- AIS (AgInS2) (R3m): DFT (LDA) mean atomic volume 21.0 A^3/atom; vs experiment: AgInS2 (R-3m): volume 19.76 Å³/atom (diffraction)